Calculated properties

DFT (LDA) gives intermetallic PdAu4Cu3Sn4 (C2/m) a DOS near EF (about ±0.4 eV) of 0.319 states/eV per atom, a G_VRH of 35.22 GPa, a modulus of elasticity (Hill average) of 96.63 GPa, a polycrystalline Poisson's ratio ν (Hill average) of 0.372, a speed of sound (longitudinal, polycrystalline) of 3.732 km s⁻¹ and a S-wave velocity of the polycrystalline material of 1.686 km s⁻¹.
DFT-r2SCAN gives intermetallic IrAl (R-3m) a DOS near EF (about ±0.4 eV) of 0.466 states/eV per atom.
DFT (LDA) gives WTi2VSe8 (tungsten titanium vanadium selenide) (Cmm2) a DOS near EF (about ±0.4 eV) of 0.654 states/eV per atom, a spin polarization around the Fermi energy of 2.94 % and a highest spin magnetic moment among all atomic sites of 0.196 Bohr magnetons.
DFT-r2SCAN predicts that intermetallic TiAlNb5Ru7 (Amm2) has a DOS near EF (about ±0.4 eV) of 0.654 states/eV per atom.
PBE+D3(BJ) gives ordered CuS0.5Se0.5 (P3m1) (-3% biaxial strain in the (100) plane) a DOS near EF (about ±0.4 eV) of 0.338 states/eV per atom.
r2SCAN+rVV10 gives Se7TeV3W (P3m1) (on the lattice of WMo3Se7Te) a DOS near EF (about ±0.4 eV) of 0.203 states/eV per atom, a spin polarization around the Fermi energy of -26.43 % and a highest spin magnetic moment among all atomic sites of 1.096 Bohr magnetons.
DFT-PBE gives ordered VW0.5Mo0.5Te4 (P-6m2) a DOS near EF (about ±0.4 eV) of 0.314 states/eV per atom, a spin polarization around the Fermi energy of -15.89 % and a highest spin magnetic moment among all atomic sites of 1.311 Bohr magnetons.
rVV10 gives ordered WReS0.5Se3.5 (Pm) (+3.6% uniaxial strain along [100]) a DOS near EF (about ±0.4 eV) of 0.391 states/eV per atom, a strain energy Es of 9.332 meV/atom and a uniaxial stress (tension positive) of 3.942 GPa.
DFT-r2SCAN predicts that LaPrZn6Si4 (P6/mmm) (+1.2% biaxial strain in the (0001) plane) has a DOS near EF (about ±0.4 eV) of 0.664 states/eV per atom, a spin polarization around the Fermi energy of 35.48 % and a highest spin magnetic moment among all atomic sites of 2.360 Bohr magnetons.
DFT-PBE predicts that NbTi3O8 (niobium titanium oxide) (C222) (remark: doubtful) has a DOS near EF (about ±0.4 eV) of 0.348 states/eV per atom and a spin polarization around the Fermi energy of 26.71 %.
optB88-vdW predicts that ordered TiW0.5Mo0.5Te4 (P-6m2) (+1.6% uniaxial strain along [1-100]) has a DOS near EF (about ±0.4 eV) of 0.398 states/eV per atom.
DFT-PBEsol predicts that Co3NiGe2 (Pm) has a DOS near EF (about ±0.4 eV) of 0.941 states/eV per atom, a spin polarization around the Fermi energy of -24.36 % and a highest spin magnetic moment among all atomic sites of 0.655 Bohr magnetons.
DFT-PBEsol gives Hf2NbTiO8 (hafnium niobium titanium oxide) (P-42m) (+1.5% biaxial strain in the (001) plane) (remark: doubtful) a DOS near EF (about ±0.4 eV) of 0.372 states/eV per atom.
rSCAN gives ReMoO6 (Imma) (at 4.5 GPa) a DOS near EF (about ±0.4 eV) of 0.179 states/eV per atom.
DFT-PBEsol predicts that HfTaNbC3 (hafnium tantalum niobium carbide) (P-3m1) (P-3m1 order with 0% unlike pairs) has a DOS near EF (about ±0.4 eV) of 0.278 states/eV per atom.
DFT-PBE predicts that HfMoV2O8 (hafnium molybdenum vanadium oxide) (P2) has a DOS near EF (about ±0.4 eV) of 0.572 states/eV per atom, a spin polarization around the Fermi energy of 88.92 % and a highest spin magnetic moment among all atomic sites of 1.247 Bohr magnetons.
DFT-r2SCAN gives SnGe (P3m1) a DOS near EF (about ±0.4 eV) of 0.118 states/eV per atom.
rev-vdW-DF2 gives WReO6 (tungsten rhenium oxide) (P2_1/m) (on the lattice of WMoO6) a DOS near EF (about ±0.4 eV) of 0.219 states/eV per atom.
DFT-PBEsol gives Tl2PbSe3 (C2/m) a DOS near EF (about ±0.4 eV) of 0.435 states/eV per atom.
DFT-PBEsol predicts that intermetallic ThGa (Pnma) (+1.5% uniaxial strain along [001], other dimensions held) has a DOS near EF (about ±0.4 eV) of 0.890 states/eV per atom, a strain energy Es of 2.700 meV/atom and a uniaxial stress (tension positive) of 2.228 GPa.
revTPSS predicts that GeSiTi (C2/m) has a DOS near EF (about ±0.4 eV) of 0.309 states/eV per atom.
DFT-r2SCAN gives Hf2VC3 (hafnium vanadium carbide) (C2/m) a DOS near EF (about ±0.4 eV) of 0.316 states/eV per atom and an energy per atom referenced to the P2/m atomic arrangement of -46.20 meV/atom.
LDA (VWN) predicts that ordered Ta0.5Nb0.5C (P-6) (at 10 GPa) has a DOS near EF (about ±0.4 eV) of 0.530 states/eV per atom.
DFT-r2SCAN gives beta-Fe2PO5 (I41/amd) a DOS near EF (about ±0.4 eV) of 0.141 states/eV per atom and a highest spin magnetic moment among all atomic sites of 3.899 Bohr magnetons. In experiments on Fe2PO5 (Pnma), the ordered moment is 4.22 μB (for Fe, the larger of two iron sites, at 12.1 K).